Calculated properties

compound	symmetry	system	measured	method	remark	result
Sc4Au3Al	R-3m	at 3 GPa	-	PBEsol	without LO-TO splitting	highest Γ-point phonon frequency 296 cm-1
CsKO2	C2/c	-	-	r2SCAN	-	directionally averaged hole effective mass (harmonic mean) 3.513 mₑ
ZnPt3V2	P4/mmm	under uniaxial strain of +1.5% in the [001] direction, other dimensions fixed	-	r2SCAN+SOC	-	calculated band-gap energy 0.00 eV
RhNiLa2Ge6	Amm2	-	-	LAK	doubtful: it includes the strain energy of another functional's geometry	formation enthalpy -0.61 eV atom⁻¹
NbTaHfC2	Imm2	(001) in-plane biaxial strain of -2%	-	PBEsol	-	V/N 13.2 Å³/atom
Zn2VNb3C2	P3m1	-	-	SevenNet-0 (machine-learned potential)	without LO-TO splitting	highest Γ-point phonon frequency 632 cm-1
BaCaZnBiAs	Cmc21	-	-	MACE-MPA-0+D3(BJ) (machine-learned potential)	doubtful: the cell and its end members may not have kept one structure	mixing energy relative to BaCaZnBi2 and BaCaZnAs2 in the Cmc21 structure 36.03 meV per atom
Zn6CuFe	P4/mmm	-	-	LDA (VWN)	not the ground state	magnetic moment per atom 0.22 Bohr magnetons per atom
magnesium titanate (MgTiO3)	C2/m	-	MgTiO3 (R-3): band gap = 3.7 eV (298 K)	optB86b-vdW	-	calculated band-gap energy 3.57 eV
In3Se2S2	C2/m	(001) in-plane biaxial strain of -3%	-	PBEsol	without LO-TO splitting	highest Γ-point phonon frequency 247 cm-1
Zn3RuY4	P4/mmm	-	-	PBEsol	-	D(E) averaged from about 0.2 eV below to about 0.2 eV above EF 0.854 states/eV per atom; Hill shear modulus 36.53 GPa; Young's modulus (Voigt–Reuss–Hill average) 94.63 GPa; C11 122.5 GPa; C12 59.87 GPa; C13 57.30 GPa
Zr2CO	Pmma	same cell size and shape as Zr2CN	-	r2SCAN	-	room-temperature resistivity 38.9 micro-ohm cm
CdAt2	R-3m	at 1 GPa	-	HSE06+D3	-	(V − V0)/V0 -6.053 %
Al4CoLaGe2	R-3m	-	-	HSE12	-	D(E) averaged from about 0.2 eV below to about 0.2 eV above EF 0.253 states/eV per atom
AuPdTi	I4mm	-	-	PET-OMAD-S (machine-learned potential)	-	Hill shear modulus 49.34 GPa; Young's modulus (Voigt–Reuss–Hill average) 135.0 GPa; C11 195.2 GPa; C12 179.8 GPa; C13 126.4 GPa; C33 286.0 GPa
LiCaCoH6	F-43m	-	-	PBEsol	-	V/N 8.3 Å³/atom
lead hafnate (PbHfO3)	R3m	(0001) in-plane biaxial strain of -1.5%	unstrained PbHfO3 (perovskite, Pbam): band gap = 3.4 eV (optical measurement)	HSE06	-	calculated min. direct gap 4.146 eV; energy difference ΔE with respect to the unstrained lattice 6.565 meV per atom; average in-plane stress (tensile positive) -4.736 GPa
Hf2InS	R3m	-	-	PBEsol	-	lowest zone-center optical phonon frequency (negative if imaginary) 79.49 cm-1; phonon-induced electrical resistivity parallel to the basal plane at 300 K 30.00 micro-ohm cm; phonon contribution to the c-axis resistivity at 300 K 95.61 micro-ohm cm; λep 0.505; electron mean free path (EMFP) at 300 K 4.407 nm
GaZn3Mn4Ge4	Amm2	-	-	PET-OMat-S (machine-learned potential)	-	V/N 15.0 Å³/atom
titanium monoselenide (TiSe)	P-6m2	-	-	PBEsol	-	D(E) averaged from about 0.2 eV below to about 0.2 eV above EF 0.213 states/eV per atom; mean magnitude of the group velocity on the Fermi surface 2.214 10⁵ m/s
In4SiGe3P4	Cm	-	-	HSE06	-	V/N 24.6 Å³/atom
Pb5HgTe6	C2/m	-	-	GFN1-xTB (tight binding)	-	lowest zone-center optical phonon frequency (negative if imaginary) 40.32 cm-1
BaZnGa2Al	I-4m2	+2% uniaxial strain along [001]	-	HSE06	-	lowest zone-center optical phonon frequency (negative if imaginary) 80.25 cm-1
KRbS5	Cm	-	-	r2SCAN	-	formation enthalpy -0.73 eV atom⁻¹
GaAl3N2As2	Cm	-	-	r2SCAN	-	V/N 15.7 Å³/atom
Rh3Nb	Pm-3m	-	volume = 14.43 Å³/atom (diffraction)	r2SCAN+SOC	-	V/N 14.5 Å³/atom
C2Cl4S2	P21/c	at 1.5 GPa	-	PET-OMat-S+D3(BJ) (machine-learned potential)	without LO-TO splitting	highest Γ-point phonon frequency 827 cm-1
MoSi2-type PdTi2	I4/mmm	uniaxial strain ε = -1.5% along [100]	-	EAM (force field)	-	energy difference ΔE with respect to the unstrained lattice 0.184 meV per atom; uniaxial stress (tension positive) -0.226 GPa
Sc3Sb2	R-3m	on the lattice of Sc3Bi2	-	r2SCAN-L	-	D(E) averaged from about 0.2 eV below to about 0.2 eV above EF 1.056 states/eV per atom
V2RbCsN4	F-43m	-	-	HSE06	-	calculated min. direct gap 1.329 eV
2H-tungsten diselenide	-	-	electron mobility = 100 cm²/(V s), electron mobility = 100 cm²/(V s) (layered dichalcogenide, in the basal plane, approximate), hole mobility = 80 cm²/(V s), hole mobility = 178 cm²/(V s) (4.3e+16 carriers per cm³, in the basal plane, 295 K, Hall mobility, van der Pauw Hall effect), hole mobility = 80 cm²/(V s) (1e+16 carriers per cm³, 295 K, Hall mobility, Hall coefficient and conductivity)	PBEsol on HSE06 bands + spin-orbit coupling	-	μn (directional avg., T = 300 K) 194.7 cm² V⁻¹ s⁻¹; basal-plane component of the electron mobility tensor at 300 K 193.9 cm² V⁻¹ s⁻¹; electron mobility μe in the c direction at 300 K 196.2 cm² V⁻¹ s⁻¹; directionally averaged hole mobility at 300 K 399.3 cm² V⁻¹ s⁻¹; hole mobility perpendicular to the c axis at 300 K 454.4 cm² V⁻¹ s⁻¹; hole mobility μh along [001] at 300 K 289.0 cm² V⁻¹ s⁻¹
Mg2GeSe4	I-42m	-	-	PBEsol+D3	doubtful: it relaxed to a cell whose proportions differ from the given one's by over 8%	conduction-band effective mass 0.73 mₑ